Simulation summary

Task: estimate the GGA-PBEsol result for an YIn2N3(010) slab (#71) (d_slab = 9.6 Å).
Answer: EA 3.64 eV

Task: estimate the GGA-PBE result for strontium on the lanthanum site (8-fold site) in La5Pb3 (#193) (sublattice concentration 1/20).
Answer: energy of substitution 0.17 eV

Task: estimate the GGA-PBE result for sulfur on the nitrogen site in TiMoN (#15) (sublattice concentration 1/10).
Answer: average DOS within approximately ±0.4 eV of the Fermi level 0.557 states/eV per atom

Q: What does GGA-PBE give for a neutral tin vacancy defect in D019 Ni3Sn (24 atoms per supercell)?
A: The average outward breathing displacement of the defect's nearest neighbours is -0.057 Å and the largest displacement magnitude among host-lattice atoms is 0.066 Å.

Task: estimate the WC result for Ba2CaPbZr4O12 (#139) (remark: doubtful: it includes the strain energy of another functional's geometry).
Answer: energy relative to the composition-weighted average of BaPbZr2O6 and BaCaZr2O6 in their P4/mmm forms 0.745 meV/atom

Q: What does GGA-PBEsol give for a RuCuAl4(101) slab (#123) (d_slab = 10.0 Å) (remark: doubtful)?
A: The average DOS within approximately ±0.2 eV of the Fermi level is 0.476 states/eV per atom.

Q: What does rVV10 give for B2CTe (#160)?
A: The ΔHf is 0.78 eV per atom.

When SiC (P63mc) is measured, the band gap is 3.26 eV (4H, below 5 K).
Task: estimate the HSE06@PBE result for 4H-silicon carbide.
Answer: calculated width of the largest electronic gap close to EF 3.172 eV and calculated HOMO-LUMO gap 3.172 eV

Task: estimate the revTPSS result for silicon on the gallium site in SrLaGaO4 (strontium lanthanum gallate) (#107) (sublattice concentration 1/5) (remark: doubtful).
Answer: cell spin magnetic moment 0.063 μ_B and max. atomic spin moment ms 0.008 μ_B

Task: estimate the HSE06@PBE result for the (010) surface of LaTaO4 (Cmc21) (7.3 Å film).
Answer: calculated direct band gap 5.362 eV

Q: What does WC give for AgAuPb8 (#21) (remark: doubtful: it includes the strain energy of another functional's geometry)?
A: The energy relative to the composition-weighted average of AuPb4 and AgPb4 in their Ccce forms is 0.427 meV/atom.

Task: estimate the LAK result for a 2D sheet of ScSnSbTe4 (#160) (layer count 1) (remark: doubtful).
Answer: ionization potential 4.31 eV

Q: What does GGA-PBE give for ZnSiP2 (zinc silicon phosphide) (#156)?
A: The average DOS within approximately ±0.2 eV of the Fermi level is 0.212 states/eV per atom and the Fermi velocity averaged over the Fermi surface is 3.367 10⁵ m/s.

Q: What does MACE-MPA-0 (machine-learned potential) give for a neutral silicon vacancy defect in β-yttrium disilicate (relative to the pure elements, supercell of 33 atoms)?
A: The E_f is 15.24 eV.

Measurements on MoSe2 (R3m) find an optical gap of 1.54 eV (nanostructure, 1 layer, photoluminescence).
Task: estimate the PBE+D3(BJ) result for a 2D sheet of 3R-molybdenum diselenide (2 layers thick).
Answer: calculated Eg 1.10 eV

Q: What does PET-OMat-S (machine-learned potential) give for ZrWC2 (#187)?
A: The K0 is 267 GPa.

Q: What does LDA give for a thin (0001)-oriented layer of Sb (antimony) (thickness ~7 Å, As replacing the outermost Sb atoms) (remark: doubtful)?
A: The average DOS within approximately ±0.2 eV of the Fermi level is 0.195 states/eV per atom.

Task: estimate the r²SCAN result for Ge substituting for Sb in Al3As2Sb (I-4m2) (1 in 5) (remark: doubtful: it includes the strain energy of another functional's geometry).
Answer: energy of substitution 1.07 eV

Experimentally, SiO2 (P3221) has a volume of 12.57 Å³/atom (diffraction).
Task: estimate the PET-OMat-S (machine-learned potential) result for SiO2 (I41/amd).
Answer: atomic volume 8.8 Å³ per atom

Task: estimate the PBE+D3(BJ) result for a Zn3SSeTe(11-20) slab (#156) (d_slab = 8.1 Å).
Answer: calculated Eg 2.00 eV

Task: estimate the r²SCAN result for a GeSiCSn(11-20) slab (#156) (d_slab = 3.7 Å) (remark: doubtful: it includes the strain energy of another functional's geometry).
Answer: surface energy γ 0.87 J/m^2

Task: estimate the LDA result for TiCoGe (#157).
Answer: net magnetization 0.00 μB per atom

In experiments on Ni (Fm-3m), the volume is 10.94 Å³/atom (293 K, diffraction).
Task: estimate the GGA-PBEsol result for hexagonal close-packed nickel.
Answer: atomic volume 10.4 Å³ per atom

In experiments on Cr (bcc, Im-3m), the mean surface energy is 2.32 J/m² (best value, extrapolated to 0 K).
Q: What does vdW-DF2 give for the (001) surface plane of Cr (chromium) (#229) (d_slab = 9.8 Å) (remark: doubtful: it includes the strain energy of another functional's geometry)?
A: The surface energy γ is 2.43 J/m^2.

Q: What does GGA-PBEsol give for a ZrTiGe2(010) slab (#38) (d_slab = 3.9 Å)?
A: The average DOS within approximately ±0.2 eV of the Fermi level is 1.250 states/eV per atom.

Experiment gives Sb2Se3 (orthorhombic, Pbnm setting, Pnma) an ionisation energy of 5.13 eV ((100) face, XPS valence band edge and secondary electron cut-off).
Task: estimate the HSE result for a 2D sheet of rhombohedral antimony selenide (2 layers thick) (remark: doubtful: the step to a band edge, which was taken from another method's bands, may not hold here).
Answer: ionization potential 5.34 eV

Task: estimate the GGA-PBE result for an AgRu(11-20) slab (#187) (d_slab = 8.1 Å).
Answer: average DOS within approximately ±0.2 eV of the Fermi level 1.062 states/eV per atom

Q: What does LDA give for the (001) surface plane of TiN (titanium nitride) (d_slab = 17.0 Å) (remark: doubtful: it includes the strain energy of another functional's geometry)?
A: The surface energy γ is 1.75 J/m^2.

Task: estimate the GW (G0W0@PBEsol) result for YAlO3 (yttrium orthoaluminate) (#167).
Answer: calculated Eg 7.24 eV

Q: What does AM05 give for Re3MoO12 (P4/mmm)?
A: The average DOS within approximately ±0.4 eV of the Fermi level is 0.199 states/eV per atom.

Q: What does revPBE give for a neutral gallium vacancy defect (site 2 of 3) in Ga3AlP3As (#160) (relative to the pure elements, supercell of 32 atoms) (remark: doubtful: it includes the strain energy of another functional's geometry)?
A: The E_f is 2.71 eV.

Task: estimate the GGA-PBE result for vanadium on the titanium site (site 2 of 2) in ZrTi2H3 (#6) (sublattice concentration 1/8).
Answer: average DOS within approximately ±0.4 eV of the Fermi level 0.689 states/eV per atom